{"compound": "cubic perovskite KMgF₃", "system": "at the r²SCAN equilibrium geometry", "method": "r2SCAN with independent particles and G0W0's gap, at 589 nm", "index of refraction": 1.37, "double refraction": 0.000, "lab value": "refractive index = 1.404 (at 632.8 nm)"}
{"compound": "ZrO2", "space_group": "P42/nmc", "method": "LDA", "remark": "of the electrons alone, at long wavelengths", "index of refraction": 2.37, "double refraction": 0.110, "lab value": "ZrO2 (phase not stated): size of the birefringence = 0.07; ZrO2 (tetragonal, P42/nmc): refractive index = 2.05 (film, visible region, approximate)"}
{"compound": "Ag2MoO4", "space_group": "Fd-3m", "method": "PBE+D3", "remark": "D3 may have made this false; of the electrons alone, at long wavelengths", "index of refraction": 2.30, "double refraction": 0.000}
{"compound": "rock-salt AgBr", "system": "at the r²SCAN equilibrium geometry", "method": "r2SCAN with independent particles and G0W0's gap, at 589 nm", "index of refraction": 2.28, "double refraction": 0.000, "lab value": "refractive index = 2.253 (bromargyrite (halite type), at 589 nm)"}
{"compound": "CdCl2-type FeCl₂", "system": "geometry from r2SCAN+U with rVV10 dispersion", "method": "r2SCAN+U+rVV10 with independent particles and r2SCAN+U+rVV10's gap, at 589 nm", "index of refraction": 1.97, "double refraction": 0.106, "lab value": "refractive index = 1.567 (at 589 nm, 298 K)"}
{"compound": "orthorhombic barium iron fluoride BaFeF₄", "space_group": "Cmc2₁, no. 36", "system": "lattice parameters and atomic positions from r2SCAN+D3", "method": "HSE06", "remark": "on the structure from r²SCAN+D3, of the electrons alone, at long wavelengths", "index of refraction": 1.54, "double refraction": 0.0368}
{"compound": "chalcostibite CuSbS2", "space_group": "Pnma", "system": "on the r2SCAN+rVV10 structure", "method": "r2SCAN+rVV10 with independent particles and HSE06's gap", "remark": "at long wavelengths", "index of refraction": 3.35, "double refraction": 0.137}
{"compound": "α-Al2O3", "space_group": "R-3c", "method": "HSE06+D3", "remark": "of the electrons alone, at long wavelengths", "index of refraction": 1.74, "double refraction": 0.00750, "lab value": "refractive index = 1.76 (corundum, average value), size of the birefringence = 0.008 (corundum, single crystal, visible)"}
{"compound": "geikielite (MgTiO₃)", "space_group": "R3̄, no. 148", "method": "r2SCANh", "remark": "of the electrons alone, at long wavelengths", "index of refraction": 2.04, "double refraction": 0.245, "lab value": "refractive index = 2.19 (geikielite (hexagonal), mean index)"}
{"compound": "cubic rubidium cobalt fluoride RbCoF₃", "space_group": "Pm3̄m, no. 221", "system": "lattice parameters and atomic positions from r2SCAN+D3", "method": "PBEsol+U", "remark": "on the structure from r²SCAN+D3, of the electrons alone, at long wavelengths", "index of refraction": 1.64, "double refraction": 0.000, "lab value": "refractive index = 1.511 (at 589 nm)"}
{"compound": "scheelite-type NaIO₄", "space_group": "I4₁/a, no. 88", "method": "r2SCAN0", "remark": "of the electrons alone, at long wavelengths", "index of refraction": 1.65, "double refraction": 0.0341, "lab value": "refractive index = 1.743 (powder, at 589 nm, along c, grain immersion in white light)"}
{"compound": "rutile MgF2", "space_group": "P42/mnm", "method": "PBE+D3", "remark": "of the electrons alone, at long wavelengths", "index of refraction": 1.42, "double refraction": 0.0137, "lab value": "refractive index = 1.35 (at 4000 nm), size of the birefringence = 0.012 (single crystal, at 589.3 nm)"}